DFT results

O4Sn2Ti [P42/mbc, No. 135] / HSE06 / calculated energy gap: 2.0 eV; vs measured: band gap = 1.5 eV (powder, surface photovoltage spectroscopy)
Mg2(CH2O2N)(BO3) [Ama2, No. 40] / HSE06 / calculated energy gap: 6.2 eV
IrO6Pt2 [Pmn21, No. 31] / r2SCAN / calculated energy gap: 0.0 eV
RuO2F [C2/c] / HSE06 / calculated energy gap: 0.9 eV
Mo2O5Si [P21/c, No. 14] / r2SCAN / calculated energy gap: 1.1 eV
B2Si2W [Aea2, No. 41] / HSE06 / calculated energy gap: 1.5 eV
Cr3O19Ta7 [Pm, No. 6] / r2SCAN / calculated energy gap: 0.2 eV
O8SiV5 [F-43m, No. 216] / r²SCAN+U / calculated energy gap: 0.1 eV
Be2C2Mo [P63/mmc, No. 194] / r²SCANh / calculated energy gap: 0.2 eV
Ru2P2S [Pbcn] / r²SCAN+rVV10 / calculated energy gap: 0.2 eV
La7O21OsTi4 [P3c1, No. 158] / r²SCAN+U / calculated energy gap: 1.3 eV
CrGa2ScSe6 [Pmn21, No. 31] / r²SCAN+rVV10 / calculated energy gap: 1.4 eV